DFT results

PET-OMat-S (machine-learned potential) predicts that SiGe$_4$C (Cm) has a formation energy of 0.4 eV/atom. DFT-r2SCAN gives Ag$_3$Mg (I4/mmm) a D(E) averaged from about 0.2 eV below to about 0.2 eV above E$_F$ of 0.271 states/eV per atom and an average band velocity magnitude at E$_F$ of 13.63 10⁵ m/s. DFT-r2SCAN gives NbSiC$_2$ (P6$_3$mc) a D(E) averaged from about 0.4 eV below to about 0.4 eV above E$_F$ of 0.374 states/eV per atom. DFT-PBEsol gives orthorhombic InAgS$_2$ an atomic volume of 24 Å^3/atom. Measurements on it find a volume of 24.22 Å³/atom (diffraction). DFT-PBE gives the Pd (110) surface (Fm$\bar{3}$m) (12.5 Å thick layer) a surface energy of 1.6 J/m2. Experimentally, Pd (fcc, Fm-3m) has a mean surface energy of 2.1 J/m². DFT-PBEsol gives ordered InP$_{0.75}$As$_{0.25}$ (Cm) a softest optical mode frequency at q = 0 (negative if unstable) of 44.68 cm^-1. DFT-PBE predicts that the (111) surface of L12 La3In (Pm-3m) (8.8 Å film) has a D(E) averaged from about 0.2 eV below to about 0.2 eV above E$_F$ of 1.398 states/eV per atom. DFT (LDA) gives a film with its surfaces parallel to the (010) planes of Zn$_2$MgS$_3$ (~12 Å thick ({110} of the parent cubic lattice), outermost S replaced by Te) a VBM depth below vacuum of 4.7 eV.